DFT results

Formula  Symmetry  measured  Method  Remark  Enthalpy of formation [eV/atom]
tetragonal perovskite potassium niobate  -  KNbO3 (orthorhombic perovskite, Amm2): formation enthalpy = -1336 kJ/mol (powder, 298 K, oxide melt solution calorimetry with thermochemical cycle)  AM05  -  -2.5
NbSnSSe<sub>3</sub>  P3m1  -  r2SCAN+D3(BJ)  -  -0.6
TaGeAs  I4mm  -  r²SCAN  -  -0.2
tetragonal Be2GeTiP4  I-4  -  r²SCAN  -  -0.4
Hf<sub>3</sub>Ru<sub>2</sub>Cu  P4/mmm  -  r2SCAN+rVV10  -  -0.6
Sc<sub>3</sub>In<sub>2</sub>YN<sub>6</sub>  P-3m1  -  rev-vdW-DF2  doubtful: it includes the strain energy of another functional's geometry  -1.3
ordered RaSr<sub>0.5</sub>Ca<sub>0.5</sub>Br<sub>4</sub>  C2/m  -  HSE  -  -2.3
TiTa<sub>2</sub>W<sub>3</sub>  P2/m  -  MACE-MPA-0 (machine-learned potential)  -  0.0
Ni<sub>5</sub>Sb  Cmmm  -  r2SCAN-L  doubtful: it includes the strain energy of another functional's geometry  0.0
CaRh<sub>2</sub>C<sub>2</sub>  Fddd  -  HSE  -  0.0
Pd<sub>2</sub>Al<sub>3</sub>Sn  Pn-3m  -  r²SCAN  -  -0.5
Sn2Si2Ge3C  Cmm2  -  GGA-PBEsol  -  0.3